Simulation summary

With PBEsol, we obtain for SnCa₂GeSe₄ in P2/m a mean atomic volume of 25 Å³/atom.
Calculations on Cd₅SSe₃Te in R3m with Stillinger-Weber (force field) yield a mean atomic volume of 28 Å³/atom.
With PET-OMat-S (machine-learned potential), we obtain for SrSi₂ in P6₃/mmc a mean atomic volume of 24 Å³/atom. Measurements on SrSi2 (P4132) find a volume of 23.26 Å³/atom (diffraction).
With r2SCAN, we obtain for TaTiBa₂O₆ in Fm3̄m a mean atomic volume of 13 Å³/atom.
Calculations on NiPtO₄ in C2/m with rVV10 yield a mean atomic volume of 11 Å³/atom.
With PBEsol, we obtain for V3Mo in Fm-3m a mean atomic volume of 13 Å³/atom.
With PBEsol, we obtain for In₂PBi in I4̄2d a mean atomic volume of 31 Å³/atom.
Calculations on Sn₂In₂Ag in Fmm2 with HISS yield a mean atomic volume of 25 Å³/atom.
With PBEsol, we obtain for B2 AlRu a mean atomic volume of 13 Å³/atom. In the lab, it shows a volume of 13.39 Å³/atom (diffraction).
Calculations on Sb₂AlAs₃ in P3̄m1 with MS1 yield a mean atomic volume of 22 Å³/atom.
Calculations on Zn₂AuSc in Fm3̄m with r²SCAN+SOC yield a mean atomic volume of 16 Å³/atom.
Calculations on Au3InBi2 in I4/mmm with optB88-vdW yield a mean atomic volume of 26 Å³/atom.
Calculations on Al₃GaAs₄ in P4̄3m (biaxially strained by -3% in the (001) plane) with PET-OMat-S+D3(BJ) (machine-learned potential) yield a mean atomic volume of 22 Å³/atom.
With optB86b-vdW, we obtain for BiPO4 in Cmcm a mean atomic volume of 13 Å³/atom. When BiPO4 (P21/m) is measured, the volume is 13.44 Å³/atom (diffraction).
With r2SCAN, we obtain for HgMn₃Te₄ in P1 a mean atomic volume of 32 Å³/atom.
Calculations on GaHf₂Sb₃ in P4̄m2 (under 6 GPa pressure) with PET-MAD-S 1.6 (machine-learned potential) yield a mean atomic volume of 21 Å³/atom.
With PBEsol, we obtain for GeS2 in P41212 a mean atomic volume of 23 Å³/atom. As measured, GeS2 (I-42d) has a volume of 22.88 Å³/atom (diffraction).
With r2SCAN, we obtain for SnCu₂SiO₆ in Pmm2 (remark: not the ground state; doubtful: it relaxed to a cell whose proportions differ from the given one's by over 8%) a mean atomic volume of 12 Å³/atom.
Calculations on IrRuO₄ in Cmmm with PBEsol yield a mean atomic volume of 10 Å³/atom.
With LDA, we obtain for Cd₃MgS₂Se₂ in R3m (biaxially strained by +1% in the (0001) plane) a mean atomic volume of 20 Å³/atom.
Calculations on Ga₂In₂Te₅S in Cm with r²SCAN+D3(BJ) yield a mean atomic volume of 31 Å³/atom.
Calculations on Tl₂MgCaI₆ in Pm with LDA yield a mean atomic volume of 36 Å³/atom.
Calculations on NaPtAgGe2 in I-4m2 with r2SCAN yield a mean atomic volume of 19 Å³/atom.
With r2SCAN, we obtain for AlW₂C in P6₃/mmc (biaxially strained by -2.25% in the (101̄0) plane) a mean atomic volume of 13 Å³/atom.